DFT results

Calculations on monoclinic CuLuNiO4 (No. 15) with PBE+U yield a ΔH_f of -2.12 eV/atom. With MACE-MPA-0 (machine-learned potential), we obtain for orthorhombic Ir2NbO8W (No. 47) a cell volume per atom of 11.7 Å³/atom. With PBEsol, we obtain for rhombohedral Br4Cs6O (No. 167) ((0001) biaxial strain, ε = +1.6%) a calculated smallest direct gap of 1.840 eV. With GFN1-xTB (tight binding), we obtain for orthorhombic AlB3N3P (No. 44) (under 3 GPa) a cell volume per atom of 10.4 Å³/atom. Calculations on hcp Ir (No. 194) with r2SCAN yield an elastic modulus C13 of 255.0 GPa, an elastic modulus C33 of 641.1 GPa, an elastic modulus C44 of 103.5 GPa, an isotropic Poisson ratio (VRH) of 0.319, a longitudinal sound velocity v_l (polycrystalline) of 5.125 km s⁻¹ and a speed of sound (shear waves, polycrystal) of 2.645 km s⁻¹. In experiments on Ir (Fm-3m), the Poisson's ratio is 0.26 and the longitudinal speed of sound is 5.444 km/s (298 K, quasi-isotropic). In experiments on Ir (fcc, Fm-3m), the transverse speed of sound is 3050 m/s, or 3.05 km/s. With PET-MAD-S 1.6 (machine-learned potential), we obtain for tetragonal CuNaS (No. 129) (remark: without LO-TO splitting) a highest optical phonon frequency at Γ of 261 cm-1. Calculations on trigonal As2CaGaLi (No. 156) with r2SCAN yield a ΔH_f of -0.91 eV/atom. Calculations on chalcopyrite AgInSe2 with PBE yield a unit cell dimension a of 6.195 angstrom, a c-axis length of 12.07 angstrom, a D_calc of 5.458 g/cm^3 and a mean nearest-neighbor separation of 2.653 angstrom. In the lab, it shows a = 6.09, c = 11.67 Å (chalcopyrite) and a density of 5.81 g/cm³ (chalcopyrite, X-ray). Calculations on rhombohedral Ge5PbSn4 (No. 160) with GFN1-xTB (tight binding) yield a G_VRH of 18.91 GPa, a polycrystalline Young's modulus (Hill) of 51.15 GPa, an elastic modulus C11 of 81.95 GPa, an elastic modulus C12 of 44.99 GPa, an elastic modulus C13 of 43.46 GPa and an elastic modulus C33 of 94.50 GPa. Calculations on trigonal As2BaGe (No. 156) with PBE yield a calculated band gap of 0.00 eV. Calculations on rhombohedral CHfTi (No. 160) ((10-10) biaxial strain, ε = +0.5%) with PET-OMAD-S (machine-learned potential) yield a cell volume per atom of 14.6 Å³/atom. Calculations on rokühnite (Cl2FeH4O2) ((010) biaxial strain, ε = +1%) with PBEsol yield a calculated band gap of 0.00 eV. With r2SCAN, we obtain for In2Os2O7 (Fd-3m) a cell volume per atom of 11.6 Å³/atom. With PBEsol, we obtain for monoclinic AlB4GaN6 (No. 6) ((001) biaxial strain, ε = -1%) a cell volume per atom of 7.4 Å³/atom. Calculations on monoclinic Cu3NaRu2S6 (No. 12) ([100], [010] shear strain component = +1.12%) with PBE yield an electronic density of states near the Fermi level (within about 0.4 eV) of 0.523 states/eV per atom, a strain-induced change in total energy of 0.070 meV/atom and a shear stress component of 0.129 GPa. Calculations on Mo2Co (Fm-3m) (at 6 GPa) with AM05 yield an electronic density of states near the Fermi level (within about 0.2 eV) of 1.227 states/eV per atom. Calculations on Pt2Ge (P63/mmc) (at 1.5 GPa) with PBEsol yield a cell volume per atom of 15.1 Å³/atom. With r2SCAN, we obtain for CaFe3Cr4O12 (Im-3) a largest atomic spin magnetic moment of 4.070 μ_B. Calculations on hexagonal NbTe4W (No. 187) with optB88-vdW yield an electronic density of states near the Fermi level (within about 0.2 eV) of 0.535 states/eV per atom. Calculations on orthorhombic FeLiNO4 (No. 62) with rev-vdW-DF2 (remark: not the ground state) yield a largest atomic spin magnetic moment of 3.520 μ_B. With RPBE, we obtain for half-Heusler HfNiSi (uniaxial strain ε = +1.5% along [001]) a strain-induced change in total energy of 2.313 meV/atom and an applied uniaxial stress (σ > 0 for tension) of 2.914 GPa. With PBE, we obtain for tetragonal GeLa2O6Pb (No. 87) an electron effective mass of 1.32 m_e. With AM05, we obtain for Si5GeN8 (Pm) (-1.6% biaxial strain in the (100) plane) an electron effective mass of 0.76 m_e. Calculations on hexagonal ordered W0.5Mo0.5N (No. 194) ((0001) biaxial strain, ε = -0.8%) with PBEsol yield a perpendicular strain ε_⊥ along the (0001) normal of 0.458 %. Calculations on GeSi3C (R3m) (+1.2% biaxial strain in the (0001) plane) with GFN1-xTB (tight binding) yield an electronic density of states near the Fermi level (within about 0.2 eV) of 0.077 states/eV per atom, a strain-induced change in total energy of 2.764 meV/atom and a mean biaxial stress (tension positive) of 1.996 GPa. Calculations on rhombohedral N2NaTa (No. 166) with PBE yield a ΔH_f of -0.99 eV/atom. Calculations on trigonal Cr2MnSb3 (No. 164) with SevenNet-0 (machine-learned potential) yield a bulk modulus B_0 of 76 GPa. Calculations on Ge-II with PBEsol yield an electronic density of states near the Fermi level (within about 0.2 eV) of 0.389 states/eV per atom and an average Fermi velocity of 13.78 10⁵ m/s. With PBE, we obtain for NdMn5In (C2/m) a cell volume per atom of 16.5 Å³/atom. With PBE+D3(BJ), we obtain for trigonal Mo2S2SeTe (No. 156) ((0001) biaxial strain, ε = -3%) a unit cell dimension a of 3.166 angstrom, a c-axis length of 12.72 angstrom, a D_calc of 6.954 g/cm^3, a mean nearest-neighbor separation of 2.461 angstrom, a shortest Mo nearest-neighbour distance of 2.382 angstrom and a first-shell Mo bond distance (max.) of 2.700 angstrom. Calculations on an ultrathin sheet of SbScSe2Te (isotropic in-plane strain of +1%) with LDA yield a strain-induced change in total energy of 1.352 meV/atom and an average in-plane stress (tensile positive) of 0.919 N/m. Calculations on LiLaCdP2 (Pmmm) with AM05 yield a cell volume per atom of 19.3 Å³/atom.